Computed values

| Compound | Space group | System | Method | Remark | Result | experimental value |
|---|---|---|---|---|---|---|
| intermetallic LaTi$_2$Ni | P4/mmm, no. 123 | constrained to the LaSc$_2$Ni lattice | DFT-PBEsol | - | resistivity times mean free path, ρλ (in the basal plane) 9.642 10⁻¹⁶ Ω m²; resistivity times mean free path, ρλ (along c) 12.57 10⁻¹⁶ Ω m² | - |
| intermetallic TiCuAl$_6$ | P4/mmm, no. 123 | - | DFT-PBEsol | - | volume 15.1 Å³ per atom | - |
| HfV3C4 | Pm-3m | - | DFT-PBEsol | - | density of states within about 0.4 eV of the Fermi level 0.524 states/eV per atom; shear modulus (Hill average) 208.1 GPa; Young's modulus (Hill average) 505.2 GPa; highest zone-centre vibration of the computed cell 813.2 cm⁻¹; energy of mixing from HfC and VC in the Fm-3m structure 151.2 meV/atom; Poisson's ratio (Hill average) 0.214 | - |
| intermetallic Nb$_3$V$_3$Al$_2$ | I4mm, no. 107 | - | DFT-r2SCAN | - | volume 15.7 Å³ per atom | - |
| Ru$_2$GeSn | P4/mmm, no. 123 | - | r2SCAN+rVV10 | - | formation energy -0.15 eV per atom | - |
| intermetallic SrNi$_2$Cu$_3$ | P6/mmm, no. 191 | constrained to the SrNi$_2$Zn$_3$ lattice | DFT-r2SCAN | - | mean distance to the nearest neighbour 2.591 Å; mean distance from the Cu site to its 8 nearest neighbours 2.599 Å | - |
| AlZn$_2$PdPt$_2$Ti$_3$ | Amm2, no. 38 | - | DFT-HSE06 | - | formation energy -0.79 eV per atom | - |
| zinc blende GaAs | - | [001], [110] shear strain component = +4.5% | DFT-HSE06 | - | calculated band gap 1.06 eV | unstrained GaAs (F-43m): band gap 1.42 eV (300 K) |
| intermetallic CrPd$_3$ | Pm$\bar{3}$m, no. 221 | constrained to the CrRh$_3$ lattice | WC | - | calculated band gap 0.00 eV | - |
| cubic CdTe | - | - | AFQMC | - | bulk modulus 46 GPa | bulk modulus 42 GPa (zincblende, powder, high-pressure XRD) |
| MgNb$_2$Si$_2$ (magnesium niobium silicide) | P4/mbm, no. 127 | - | LDA (VWN) | - | density of states within about 0.2 eV of the Fermi level 0.693 states/eV per atom | - |
| Ga$_2$SiSe | I$\bar{4}$2d, no. 122 | under biaxial strain of +0.5% in the (100) plane | DFT-PBEsol | doubtful | mean electronic relative permittivity 13.30; long-wavelength refractive index (mean over directions) 3.647 | - |
| NiAs-type SnPt | - | under biaxial strain of +1.5% in the (0001) plane | DFT-HSE06 | - | calculated band gap 0.00 eV | unstrained SnPt (B8_1, P63/mmc): band gap 0 eV (a metal, no gap) |
| RbNaCdS$_2$ (rubidium sodium cadmium sulfide) | I$\bar{4}$m2, no. 119 | - | SevenNet-0+D3(BJ) (machine-learned potential) | - | lowest optical phonon at the zone centre (negative if imaginary) 43.78 cm⁻¹ | - |
| intermetallic CaPt$_2$Zn$_3$ | P6/mmm, no. 191 | - | r2SCAN+D3(BJ) | - | density of states within about 0.2 eV of the Fermi level 0.302 states/eV per atom | - |
| Mg$_2$CdN$_2$ (magnesium cadmium nitride) | I4/mmm, no. 139 | constrained to the Mg$_2$ZnN$_2$ lattice | revTPSS | - | density of states within about 0.2 eV of the Fermi level 0.167 states/eV per atom | - |
| SrTiP2O8 | C2/m, No. 12 | - | DFT-r2SCAN | without LO-TO splitting | highest zone-center phonon frequency 1197 cm⁻¹ | - |
| Cu$_3$PSSe$_3$ | Cm, no. 8 | - | DFT-PBEsol | - | lowest optical phonon at the zone centre (negative if imaginary) 54.06 cm⁻¹ | - |
| TaS$_2$ (tantalum sulfide) | R$\bar{3}$m, no. 166 | - | rVV10 | - | density of states within about 0.2 eV of the Fermi level 0.545 states/eV per atom; mean Fermi velocity 4.911 10⁵ m/s | - |
| intermetallic YMnCo$_4$ | F$\bar{4}$3m, no. 216 | - | LDA+U | - | net magnetic moment 1.29 μB per atom | - |
| Be2SnGeP4 | I-4 | -1.5% biaxial strain in the (001) plane | DFT-HSE06 | - | lattice constant a 5.205 Å; lattice constant c 10.73 Å; density 3.805 g/cm³; mean distance to the nearest neighbour 2.221 Å; shortest distance from Be to its first shell of neighbours 2.156 Å; longest distance from Be to its first shell of neighbours 2.178 Å | - |
| intermetallic ReFeNi | P3m1, no. 156 | - | WC | not the ground state | density of states within about 0.2 eV of the Fermi level 1.428 states/eV per atom; mean Fermi velocity 2.711 10⁵ m/s; spin polarisation near the Fermi level -24.06 %; largest spin moment on one atom 1.850 μB | - |
| Cr$_2$InB$_2$ (chromium indium boride) | Cmmm, no. 65 | under uniaxial strain of +1.5% in the [010] direction | DFT-r2SCAN | - | volume 10.8 Å³ per atom | - |
| LiVTe$_2$ (lithium vanadium telluride) | P6$_3$/mmc, no. 194 | biaxially strained by +2% in the (0001) plane, cell otherwise fixed | BEEF-vdW | doubtful: the result may have an error that comes from the set-up or the analysis; without LO-TO splitting | highest zone-center phonon frequency 275 cm⁻¹ | - |
| Pb$_3$SSe$_2$ | C2/c, no. 15 | - | PET-OMat-S (machine-learned potential) | - | formation energy -0.56 eV per atom | - |
| intermetallic LaYRhNi | Amm2, no. 38 | - | PET-OMat-S (machine-learned potential) | - | bulk modulus 74 GPa | - |
| TbAgTe$_2$ (terbium silver telluride) | P$\bar{4}$2$_1$m, no. 113 | - | DFT-HSE06 | - | largest spin moment on one atom 6.030 μB | - |
| Sn$_3$NbS$_7$Se | P3m1, no. 156 | - | DFT-HSE06 | doubtful: it includes the strain energy of another functional's geometry | formation energy -0.55 eV per atom | - |
| YTiB4 | Pmmm | - | PET-OMAD-S (machine-learned potential) | - | volume 10.1 Å³ per atom | - |
| AlGa$_3$SbAs$_3$ | Pmm2, no. 25 | - | DFT-PBEsol | - | transverse speed of sound in a polycrystal 2.765 km/s; elastic Debye temperature 316.2 K | - |
| intermetallic MgAgSn | F$\bar{4}$3m, no. 216 | - | r2SCAN+SOC | - | density of states within about 0.2 eV of the Fermi level 0.346 states/eV per atom; mean Fermi velocity 9.908 10⁵ m/s | - |
| intermetallic Pt$_3$Au$_2$Cu | P$\bar{3}$m1, no. 164 | - | DFT-r2SCAN | - | volume 15.4 Å³ per atom | - |